First-principles data

At the r2SCAN+U level, FeO(OH)2 (P1) shows a largest atomic moment of 3.87 μB, a magnetisation of 0.00 T and a lead of parallel spins over the best other order of -3 meV per magnetic atom.
At the r2SCAN+U level, monoclinic ZnNi₄O₅ (C2/m, #12) shows a formation energy of -1.30 eV per atom.
At the PBE level, orthorhombic Hf₃Ru₂Ge₃ (Cmcm, #63) shows a magnetic moment of 0.00 μB per atom.
At the HSE06 level, monoclinic KLiSi₂O₅ (P2₁, #4) shows a calculated band gap of 6.64 eV.
According to G0W0@r2SCAN, before the exciton, cubic NaBa₂TcH₆ (Fm3̄m, #225) has a calculated band gap by G0W0, before the exciton of 2.18 eV.
According to PBE, monoclinic Rb₂MnCl₄ (P2₁/m, #11) has a volume of 34.5 Å³ per atom. Measurements on Rb2MnCl4 (I4/mmm) find a volume of 29.40 Å³/atom (diffraction).
According to PBE, cubic Ru₂VGa (Fm3̄m, #225) has a volume of 13.6 Å³ per atom.
At the PBE level, tetragonal Li₁₁O₂Br₇ (I4/mmm, #139) shows a density of 3.25 g/cm³, an energy above competing phases of 21 meV/atom and a cohesive energy of 3.31 eV/atom.
At the r²SCAN level, Cd3(AsO4)2 (P-1) shows a volume of 14.2 Å³ per atom. Experiment gives Cd3(AsO4)2 (P21/c) a volume of 13.91 Å³/atom (diffraction).
According to r2SCAN+U, cubic Ba₂MgMoO₆ (Fm3̄m, #225) has a bulk modulus of 134 GPa.
According to r²SCAN, orthorhombic W₂FeNiB₂ (Pmn2₁, #31) has a bulk modulus of 310 GPa.
According to r2SCAN+rVV10, trigonal RbLa₃O₄F₂ (P3̄m1, #164) has a volume of 17.5 Å³ per atom.
At the r²SCAN level, rhombohedral CsCrWN₄ (R3̄m, #166) shows a largest atomic moment of 0.82 μB, a magnetisation of 0.08 T, a size of the spin polarisation at Fermi level of 100 % and a lead of parallel spins over the best other order of 13 meV per magnetic atom.
At the PBE level, cubic Fe₂Zn (Fd3̄m, #227) shows a volume of 12.6 Å³ per atom.
At the HSE06 level, trigonal As₃O₃Br₃ (P3̄1m, #162) shows a calculated least direct gap of 3.87 eV.
At the r²SCAN level, monoclinic SrNi₃O₆ (C2/m, #12) shows a magnetic moment of 0.00 μB per atom.
At the r2SCANh level, ZnAl2S4 (R3m) shows a magnetic moment of 0.00 μB per atom.
At the r2SCAN+U+rVV10 level, orthorhombic ZnMnWBr₇ (C222₁, #20) shows a largest atomic moment of 4.53 μB and a magnetisation of 0.00 T.
At the r2SCANh level, monoclinic Cd₄SiS₆ (Cc, #9) shows a calculated least direct gap of 2.60 eV, a density of 4.34 g/cm³ and an energy above competing phases of -6 meV/atom. In experiments on Cd4SiS6 (Cc), the band gap is 2.75 eV (monoclinic) and the density is 4.41 g/cm³ (monoclinic, direct density measurement).
According to HSE06, orthorhombic Cu₂PNS₂ (Cmc2₁, #36) has a calculated least direct gap of 2.39 eV.
According to r²SCAN, rhombohedral LaCo₃ (R3̄m, #166) has a formation energy of 0.06 eV per atom.
At the r2SCAN+rVV10 level, rhombohedral Na₄TlF₅ (R3̄m, #166) shows a magnetic moment of 0.00 μB per atom.
At the r2SCAN+rVV10 level, cubic BaAu₂ (Fm3̄m, #225) shows a magnetic moment of 0.00 μB per atom.
At the r²SCAN level, tetragonal KEuFe₄As₄ (P4/mmm, #123) shows a shear modulus of 26.9 GPa and a Young's modulus of 66 GPa.
At the PBE level, YFe2B2 (I4/mmm) (compare: mixture) shows a volume in PBE of 12.29 Å³ per atom, a formation energy in PBE of -0.452 eV per atom and a largest moment on an atom in PBE of 0.68 μB.
According to r²SCAN, monoclinic Y₂TaReN₆ (C2, #5) has a magnetic moment of 0.00 μB per atom.
At the r2SCAN+rVV10 level, tetragonal Ag₂HgO₂ (P4₃2₁2, #96) shows a density of 9.51 g/cm³, an energy above competing phases of -16 meV/atom and a cohesive energy of 2.85 eV/atom.
According to HSE06, KTaS3 (Pnma) has a calculated least direct gap of 1.64 eV.
At the r²SCAN level, BaMg2Rh4Ge2 (P4/mmm) shows a volume of 18.2 Å³ per atom.
According to r²SCAN, monoclinic MgCN₂ (C2/m, #12) has a density of 2.52 g/cm³, an energy above competing phases of 26 meV/atom and a cohesive energy of 5.45 eV/atom.
According to r²SCAN, monoclinic Na₂TiS₃ (C2/m, #12) has an electronic permittivity by r2SCAN of 7.42.
According to PBE, tetragonal ScCo₂B₂ (I4/mmm, #139) has a density of 6.00 g/cm³, an energy above competing phases of -11 meV/atom, a cohesive energy of 5.95 eV/atom and a states at Fermi level of 0.43 per eV per atom.